Computed values

α-Zn3P2 [P42/nmc], at 20 GPa by SevenNet-0 (machine-learned potential) -> cell volume per atom 15.5 Å³/atom; vs measured: Zn3P2 (P42/nmc) at ambient pressure: volume = 18.59 Å³/atom (diffraction)
TiPt2S4Te2 [C2/m] by rev-vdW-DF2 -> cell volume per atom 22.2 Å³/atom
titanium vanadium tin sulfide TiVSn2S8 [P-3m1], under biaxial strain of -1.2% in the (0001) plane by rVV10 -> perpendicular strain ε_⊥ along the (0001) normal 1.040 %
lithium cadmium nitride Li4CdN2 [C2/m] by HSE06 hybrid DFT -> optical absorption threshold at 10 per micron 2.865 eV, reflectivity at 589 nm 21.33 %, RI at 589 nm 2.716, absorption index k at 589 nm 0.000, RI at 193 nm 1.674, absorption index k at 193 nm 1.417
chromium cobalt boride Cr2CoB2 [Immm] by r2SCAN meta-GGA -> calculated bandgap energy 0.00 eV
ordered Mg0.5Hg0.25Cd0.25Te [P3m1] by WC (remark: doubtful: it includes the strain energy of another functional's geometry) -> ΔE_f -0.52 eV per atom
Hf-Zr-Ru-Sn compound Hf2Zr4RuSn2 [Amm2] by WC (remark: doubtful: it includes the strain energy of another functional's geometry) -> ΔE_f -0.44 eV per atom
rubidium tantalum bromide RbTaBr3 [P63/mmc] by PET-OMat-S (machine-learned potential) -> cell volume per atom 31.6 Å³/atom
C13H17Cl2N5O2Pt [P-1] by rVV10 -> cell volume per atom 10.5 Å³/atom; vs measured: volume = 11.02 Å³/atom (301 K, diffraction)
Rb3SbBr6 [Fm-3m] by WC -> ΔE_f -1.58 eV per atom
CaScSeS [R3m] by BEEF-vdW -> DOS near E_F (about ±0.2 eV) 0.509 states/eV per atom, ⟨v_F⟩ 4.180 10⁵ m/s
W-Pd-Ag-Au compound W2Pd2AgAu [Imma] by DFT-LDA -> DOS near E_F (about ±0.4 eV) 0.471 states/eV per atom
zinc sulfide ZnS [P3m1], under biaxial strain of -1.6% in the (11-20) plane by HSE06 hybrid DFT -> electron effective mass m* 0.20 m₀; vs measured: unstrained ZnS (hexagonal (C6v)): electron mass = 0.28 m_e (single crystal)
titanium platinum boride Ti2Pt6B [Fm-3m] by PBEsol+DMFT -> largest long-lived d-shell local moment in the paramagnetic state 0.654 μ_B, maximum instantaneous local moment of a d shell 1.661 μ_B, quasiparticle mass enhancement 1/Z 1.288
Ba-Au-Ga compound BaAuGa2 [Cmcm], in the BaCuGa2 lattice by r2SCAN+SOC -> DOS near E_F (about ±0.2 eV) 0.380 states/eV per atom
yttrium tantalum oxide YTaO4 [P-4m2] by SevenNet-0 (machine-learned potential) (remark: without LO-TO splitting) -> highest phonon wavenumber at q = 0 (without LO–TO splitting) 673 cm⁻¹; vs measured: YTaO4 (C2/c): highest zone-centre phonon = 825 cm⁻¹ (powder, Raman at room temperature)
ZnHgAs2P2 [C2], C2 order with 83% unlike pairs by HSE06 hybrid DFT (remark: doubtful: it includes the strain energy of another functional's geometry) -> E − E(C2 order, 67% unlike pairs) 17.23 meV atom⁻¹
SbTeSe3 [P21/m], at p = 3 GPa by DFT (PBEsol) (remark: doubtful: the cell's symmetry or starting geometry may have kept it from a lower structure) -> reflectivity at 589 nm 56.14 %, RI at 589 nm 3.800, absorption index k at 589 nm 3.408, RI at 193 nm 1.076, absorption index k at 193 nm 1.778
Cu2InGa4 [C2/m], +1.5% biaxial strain in the (100) plane by DFT (PBEsol) (remark: doubtful) -> strain energy 1.736 meV atom⁻¹
sodium indium bismuth hydride NaInBiH [P63mc] by PET-MAD-S 1.6 (machine-learned potential) -> polycrystalline shear modulus in the Voigt-Reuss-Hill approximation 13.95 GPa, Young's modulus E in the Hill approximation 35.30 GPa, elastic modulus C11 59.27 GPa, elastic modulus C12 22.66 GPa, elastic modulus C13 13.14 GPa, elastic modulus C33 28.22 GPa
Re3Pt12Ni [P4/mmm] by r2SCAN meta-GGA -> DOS near E_F (about ±0.4 eV) 0.973 states/eV per atom, spin polarization P close to the Fermi level -1.48 %, largest local magnetic moment (spin contribution) 1.885 μ_B
SO2 [Aea2], at p = 6 GPa by DFT-LDA -> electron effective mass m* 1.23 m₀
Sc5MnPd4 [P4/mmm] by SevenNet-l3i5 (machine-learned potential) -> ΔE_f -0.74 eV per atom
Ga4NAs3 [P3m1] by HSE06 hybrid DFT -> DOS near E_F (about ±0.2 eV) 0.041 states/eV per atom